DFT results

1. AcSeBr [#14]: r2SCAN+rVV10 mass density 6.05 g/cc, energy relative to competing phases 30 meV/atom, energy of cohesion 5.03 eV/atom
2. Na4SrSeI4 [I-4]: r2SCAN calculated E_gap 3.89 eV
3. Hg2NI [P63/mmc]: r2SCAN+D4 V/N 28.3 Å^3/atom
4. HfMoO7Te [#143]: r2SCAN+rVV10 V/N 17.7 Å^3/atom
5. BeB4 (beryllium boride) [#42]: PBE V/N 6.6 Å^3/atom
6. HgBr2 (mercury bromide) [#36]: r2SCAN+rVV10 modulus of rigidity (G) 6 GPa, E 15 GPa
7. Zn2GeSe4 [#121]: HSE06 with spin-orbit coupling calculated E_gap 2.42 eV
8. Zn5Te4S [#119]: HSE06 calculated lowest direct bandgap 2.13 eV
9. ErReSi3 [P63/mmc]: r2SCAN mass density 8.58 g/cc, energy relative to competing phases 168 meV/atom, total DOS at the Fermi energy 0.50 per eV per atom
10. Ba3CdTa2O9 (barium cadmium tantalum oxide) [#164]: r2SCAN calculated E_gap 4.10 eV
11. Hf2LuNaO4F4 [#121]: DD-r2SCANH with spin-orbit coupling calculated E_gap 8.25 eV
12. Cs2TlGaH4 (cesium thallium gallium hydride) [#38]: r2SCAN total magnetic moment per atom 0.00 μB/atom
13. Zr-Ti-Nb-Cu compound Zr2TiNb6Cu [#166]: r2SCAN calculated E_gap 0.00 eV
14. NaBaAs (sodium barium arsenide) [#189]: r2SCAN+rVV10 mass density 4.37 g/cc, energy relative to competing phases -77 meV/atom, energy of cohesion 3.22 eV/atom
15. Rh3AgZn4 [P4/mmm]: r2SCAN bulk modulus B0 170 GPa
16. VPd3 [Pm-3m]: r2SCAN maximum local magnetic moment 1.95 Bohr magnetons, spontaneous magnetization 0.00 T, magnitude of the spin polarization at the Fermi level 0.0 %, E(lowest non-FM order) − E(FM) -46 meV per magnetic atom
17. MnNbO4 (manganese niobium oxide) [#109]: PBE+U formation enthalpy -2.55 eV/atom
18. V-Fe-Al compound V5Fe8Al3 [#221], double counting: fixed, kelvin: 600: PBEsol+DMFT at 600 K with a fixed double counting, paramagnetic DMFT bandgap Eg in the PM phase 0.0 eV, mass renormalisation factor within DMFT 1.6, DMFT electronic specific heat coefficient per formula unit 57.6 mJ/(mol K²), largest long-time local moment (z component, paramagnetic DMFT) 0.4 Bohr magnetons, largest equal-time local moment ⟨m_z²⟩^(1/2) from dynamical mean-field theory (DMFT) 1.83 Bohr magnetons
19. K2As [R-3m]: HSE06 calculated E_gap 0.44 eV
20. Sr2AsI [#166], gap: own, wavelength: 450, thickness: 500: r2SCAN with independent particles and r2SCAN's gap, at long wavelengths independent-particle refractive index in the long-wavelength limit 2.39, zero-frequency birefringence at the independent-particle level 0.013
21. Co-Pt-Cu compound CoPt2Cu [#123]: r2SCAN total magnetic moment per atom 0.00 μB/atom
22. RbNbO3 (rubidium niobium oxide) [#221]: r2SCAN mass density 5.70 g/cc, energy relative to competing phases 52 meV/atom, energy of cohesion 5.82 eV/atom
23. MoCl2F [#12]: r2SCAN+rVV10 formation enthalpy -1.73 eV/atom
24. Y2LuO4F [#12]: HSE06 formation enthalpy -3.75 eV/atom
25. LiAgFe4O8 (lithium silver iron oxide) [#160]: r2SCAN V/N 10.9 Å^3/atom
26. CaB2O4 [#46]: r2SCAN V/N 9.0 Å^3/atom [lab value: CaB2O4 (Pccn): volume 10.35 Å³/atom (diffraction)]
27. Ba3Nb2O8 [C2]: r2SCAN total magnetic moment per atom 0.00 μB/atom
28. Ag3BiSe3 [R3c]: r2SCAN+rVV10 mass density 7.61 g/cc, energy relative to competing phases 46 meV/atom, energy of cohesion 3.08 eV/atom
29. RbSnBr3 [Pnma]: r2SCAN+rVV10 total magnetic moment per atom 0.00 μB/atom
30. heterogenite-3R (CoO2H): HSE06 total magnetic moment per atom 0.00 μB/atom
31. BiTeI [#156]: r2SCAN+D4 formation enthalpy -0.41 eV/atom [lab value: formation enthalpy -82.58 kJ/mol (298 K, EMF data of Aliev and Babanly 2008)]
32. BaPdF6 (barium palladium fluoride) [#166], gap: HSE06, wavelength: 589, thickness: 500: r2SCAN+rVV10 with independent particles and HSE06's gap, where absorption reaches 1 per μm (remark: by direct transitions alone, 0.28 eV above the indirect gap) absorption onset (α = 1 μm⁻¹) 4.57 eV